Calculated properties

Formula & Space group & Case & Method & Remark & Result & observed \\
\hline
tetragonal Fe$_{2}$CoAl & P4/mmm & - & MACE-MPA-0 (machine-learned potential) & doubtful: it relaxed to a cell whose proportions differ from the given one's by over 8% & B$_{0}$ 149 GPa & - \\
trigonal Te & - & +2% biaxial strain in (0001), no Poisson relaxation & DFT-LDA & without LO-TO splitting & highest phonon wavenumber at q = 0 (without LO–TO splitting) 124 1/cm & unstrained Te (crystalline tellurium, P3121): highest zone-centre phonon = 142 cm⁻¹ (Raman scattering) \\
monoclinic Nb$_{2}$S$_{5}$ & C2/m & - & SevenNet-l3i5 (machine-learned potential) & without LO-TO splitting & highest phonon wavenumber at q = 0 (without LO–TO splitting) 492 1/cm & - \\
orthorhombic HfTaN$_{2}$ & Amm2 & - & DFT (PBEsol) & - & average volume per atom 10.9 A^3/atom & - \\